With PBEsol, we obtain for AgRu (space group P4/mmm) a R at 589 nm of 71.91 %, a 589 nm refractive index of 2.320, an optical extinction coefficient at a wavelength of 589 nm of 4.692, a 193 nm refractive index of 1.089 and an optical extinction coefficient at a wavelength of 193 nm of 1.768. With r2SCAN, we obtain for SiO2 (space group I41/amd, no. 141) an atomic volume of 8.5 Å^3/atom. Measurements on SiO2 (P3221) find a volume of 12.56 Å³/atom (diffraction). Calculations on PtCu (space group C2, no. 5) with EAM (force field) yield an atomic volume of 12.8 Å^3/atom. Calculations on MgZnNa4Si2Se8 (space group Amm2, no. 38) (at p = 3 GPa) with vdW-DF yield a computed electronic band gap of 1.54 eV. With MACE-MPA-0 (machine-learned potential), we obtain for CdSn3Se4 (space group R-3m, no. 166) (R3m ordering, 25% unlike pairs) an E_form of -0.45 eV per atom. With r2SCAN, we obtain for Ca2Nb2O7 (space group C2/m, no. 12) (-2% isotropic strain within the (001) plane) (remark: doubtful) a hole effective mass (harmonic mean over directions) of 1.875 m_0. With PBEsol, we obtain for Cu5Hg (space group Cmmm, no. 65) an atomic volume of 12.8 Å^3/atom. Calculations on RuNiPtTi (space group F-43m, no. 216) with optB88-vdW+SOC yield a net magnetization of 0.12 μ_B/atom. With PBEsol, we obtain for MgAg2ZrSe4 (space group I-4) (+1.2% biaxial strain in the (001) plane) an atomic volume of 26.7 Å^3/atom. Calculations on AsSe (space group C2/c, no. 15) (at p = 4.5 GPa) with MN12-SX yield a computed minimum direct band gap of 1.698 eV. Calculations on PtCoNi (space group P3m1, no. 156) with r2SCAN yield a density of states within about 0.2 eV of the Fermi energy of 0.981 states/eV per atom, a spin polarisation in the vicinity of the Fermi level of -66.08 %, a GH of 70.55 GPa, a Hill-averaged Young's modulus of 191.9 GPa, an elastic tensor component C11 of 393.0 GPa and an elastic tensor component C12 of 191.7 GPa. With r2SCAN+D3(BJ), we obtain for C3F6 (space group P-1, no. 2) (at p = 4 GPa) (remark: without LO-TO splitting) a highest Γ-point phonon frequency of 1837 cm-1.